DFT results

r2SCAN gives AuAg2 [C2/m] (-1.5% biaxial strain in the (001) plane) an average DOS within approximately ±0.2 eV of the Fermi level of 0.243 states/eV per atom, a strain energy per atom of 3.453 meV atom⁻¹ and an average in-plane normal stress (+ tensile, − compressive) of -2.285 GPa.

TM predicts that costibite cobalt antimony sulfide has an average DOS within approximately ±0.2 eV of the Fermi level of 0.124 states/eV per atom.

PBEsol predicts that Ga2FeTe4 [P-42m, No. 111] (-1.2% strain applied along the [001] axis) (remark: not the ground state) has a net spin moment of 0.56 Bohr magnetons per atom.

HSE06 gives ordered InP0.8Sb0.2 [Cm, No. 8] a lowest q = 0 optical phonon frequency ν_opt (minus sign if imaginary) of 46.69 cm^-1.

GFN1-xTB (tight binding) gives SnGeSi [C2/m, No. 12] (-1.6% (100) biaxial strain) a strain energy per atom of 4.931 meV atom⁻¹ and an average in-plane normal stress (+ tensile, − compressive) of -1.854 GPa.

HSE12s predicts that GaAg2LuS4 [I-4, No. 82] (remark: without LO-TO splitting) has a maximum zone-center phonon frequency (no LO-TO splitting) of 358 cm^-1.

SevenNet-0 (machine-learned potential) predicts that Ti2MoNi [P4/mmm] has a bulk modulus of 187 GPa.

r2SCAN predicts that BiCu3Te4 [C2/m, No. 12] has an E_form of -0.01 eV per atom.

r2SCAN predicts that Lu4Ba3O9 [R32, No. 155] (+2% (0001) biaxial strain) (remark: doubtful: two programs disagree under PBEsol) has a strain energy per atom of 10.35 meV atom⁻¹.

HSE12 gives ordered PbS0.5Se0.5 [P-4m2, No. 115] a calculated band gap of 1.31 eV. When PbS0.5Se0.5 (alloy, Fm-3m) is measured, the band gap is 0.33 eV (300 K).

MS-B86bl predicts that CdMn4Nb [F-43m, No. 216] (remark: doubtful) has a mean atomic volume of 13.2 Å^3/atom.

r2SCAN predicts that SrLaAg2Sb2 [P-3m1] has an average DOS within approximately ±0.2 eV of the Fermi level of 0.356 states/eV per atom.

LDA gives Ag3In2Ge [P6/mmm] an E_form of 0.13 eV per atom.

LDA gives ordered Si0.5Ge0.5S [Cm, No. 8] an excess enthalpy over a mechanical mixture of Cmc21 SiS and Cmc21 GeS of 10.50 meV atom⁻¹ and a highest phonon frequency at q = 0 for the cell used in the calculation of 546.5 cm^-1.

HISS gives GeSi3 [C2/m] a calculated band gap of 1.34 eV.

LDA gives HgCd2Mg2Te5 [R3m, No. 160] a harmonic mean of the directional hole effective masses of 0.129 m_e.